Calculated properties

PBE+D3(BJ) gives a nanosheet of gallium monoselenide in P6̄m2 (4L) a valence band maximum below the vacuum level of 5.2 eV. Experiment gives GaSe (P-6m2) an ionisation energy of 5.4 eV (ultraviolet photoemission in ultrahigh vacuum).
DFT (PBEsol) gives the (100) facet of beta-nickel diarsenide (d_slab = 11.8 Å) a work function of 4.8 eV.